First-principles data

- monoclinic Lu$_2$BiSbO$_8$ (C2): DFT (PBEsol) volume 12.3 Å³ per atom
- L12 TaRh$_3$: DFT-LDA volume 14.0 Å³ per atom; vs measured: volume = 14.38 Å³/atom (diffraction)
- trigonal PdAg$_2$Br$_6$ (P$\bar{3}$1m): WC volume 25.0 Å³ per atom
- orthorhombic ordered In$_{0.75}$Al$_{0.25}$Sb (Amm2): HSE06 hybrid DFT volume 33.5 Å³ per atom
- monoclinic NbV$_3$O$_{10}$ (Pm): r²SCAN+D3(BJ) volume 12.6 Å³ per atom
- 4H-elemental silver, -2.4% uniaxial strain along [11-20]: DFT-LDA volume 16.0 Å³ per atom; vs measured: unstrained Ag (P63/mmc): volume = 18.04 Å³/atom (diffraction)
- Ag2GaBSSe3 (P1), +2% biaxial strain in the (001) plane: PBEsol+D3(BJ) volume 19.9 Å³ per atom
- tetragonal MoCu$_2$ (I4/mmm): BEEF-vdW volume 13.5 Å³ per atom
- tetragonal LaScPtSi$_2$ (I$\bar{4}$m2): r2SCAN meta-GGA volume 19.8 Å³ per atom
- tetragonal Pt$_3$Zn (P4/mmm): DFT (PBEsol) volume 14.5 Å³ per atom; vs measured: Pt3Zn (Pm-3m): volume = 14.75 Å³/atom (diffraction)
- trigonal Cs$_3$F$_2$I (P$\bar{3}$m1): HSE06 hybrid DFT volume 36.0 Å³ per atom
- monoclinic carbon disulphide (C2/c): r²SCAN+D3(BJ) volume 26.5 Å³ per atom